Calculated properties

compound	space group	expt.	functional	volume [Å³/atom]
NbON	C2/m	NbON (P21/c): volume 10.65 Å³/atom (diffraction)	r²SCAN	13.5